Calculated properties

- tetragonal Cd2TeSe (P4/nmm), 4/4 SL: GGA-PBE (remark: doubtful: the k-mesh, or the interpolation on it, may be too coarse) electronic density of states near the Fermi level (within about 0.4 eV) 0.254 states/eV per atom
- CdGeN2 (P3m1): MS2 electronic density of states near the Fermi level (within about 0.4 eV) 0.101 states/eV per atom
- monoclinic Ta2MoWCN (P2/m), 2/2 SL: SCAN electronic density of states near the Fermi level (within about 0.4 eV) 0.443 states/eV per atom
- monoclinic Ta2HfNbV2C4 (Pm), 1/1 SL: GGA-PBE electronic density of states near the Fermi level (within about 0.4 eV) 0.345 states/eV per atom
- IrNi2Cu3 (P3m1): r²SCAN electronic density of states near the Fermi level (within about 0.4 eV) 0.779 states/eV per atom, degree of spin polarisation around E_F -31.85 %, highest spin magnetic moment among all atomic sites 0.768 μ_B
- hexagonal Mg2AuAgCd2 (P-6m2): GGA-PBE electronic density of states near the Fermi level (within about 0.4 eV) 0.277 states/eV per atom
- V2TaNbO8 (P-4m2), 1 + 1 superlattice: GGA-PBEsol electronic density of states near the Fermi level (within about 0.4 eV) 0.500 states/eV per atom, degree of spin polarisation around E_F 88.28 %, highest spin magnetic moment among all atomic sites 1.710 μ_B
- NiCu (P-3m1): GGA-PBEsol electronic density of states near the Fermi level (within about 0.4 eV) 1.018 states/eV per atom, degree of spin polarisation around E_F -52.21 %, highest spin magnetic moment among all atomic sites 0.523 μ_B
- hexagonal Co6AgIr (P-6m2), 1/1 SL: GGA-PBE electronic density of states near the Fermi level (within about 0.4 eV) 1.082 states/eV per atom, degree of spin polarisation around E_F -47.90 %, highest spin magnetic moment among all atomic sites 1.734 μ_B
- Ti2WMoSi4 (Pmm2): GGA-PBEsol electronic density of states near the Fermi level (within about 0.4 eV) 0.458 states/eV per atom
- L21 Ni2MnIn: PW91 electronic density of states near the Fermi level (within about 0.4 eV) 0.675 states/eV per atom, degree of spin polarisation around E_F -31.71 %, highest spin magnetic moment among all atomic sites 3.453 μ_B; vs measured: ordered moment = 3.7 μB (for Mn, 15 K, XMCD)
- tetragonal CoNiSi4 (P4/mmm): revPBE electronic density of states near the Fermi level (within about 0.4 eV) 0.197 states/eV per atom